trigonal MoAlSi (#153) by DFT-PBEsol -> mean atomic volume 14.1 A^3/atom
zinc-blende GaP (F-43m) by DFT (LDA) -> mean atomic volume 20.1 A^3/atom [lab value: volume = 20.24 Å³/atom (diffraction)]
orthorhombic CoMg4O5 (#71) by rigid-ion Morse (force field) -> mean atomic volume 9.5 A^3/atom
rhombohedral KNa4CuSb2 (#166) by DFT-PBEsol -> mean atomic volume 27.9 A^3/atom
monoclinic MnFe6 (#12) by PET-OMat-S (machine-learned potential) -> mean atomic volume 11.3 A^3/atom
trigonal Te by r2SCAN+rVV10 -> mean atomic volume 34.5 A^3/atom [lab value: volume = 33.94 Å³/atom (diffraction)]
cubic NaH (#225) by vdW-DF-cx -> mean atomic volume 14.5 A^3/atom [lab value: volume = 14.53 Å³/atom (diffraction)]
orthorhombic CuSi2N3 (#36) by DFT-PBEsol -> mean atomic volume 10.6 A^3/atom
hcp Mn (#194) by MEAM (force field) -> mean atomic volume 12.5 A^3/atom [lab value: Mn (I-43m): volume = 12.21 Å³/atom (298 K, diffraction)]
tetragonal BaPbZr2O6 (#123) by MACE-MPA-0 (machine-learned potential) -> mean atomic volume 15.2 A^3/atom
tetragonal NbWO4 (#119) by DFT-PBE -> mean atomic volume 11.4 A^3/atom
tetragonal BaSrCa2Ti4O12 (#139) by SevenNet-0+D3(BJ) (machine-learned potential) -> mean atomic volume 12.0 A^3/atom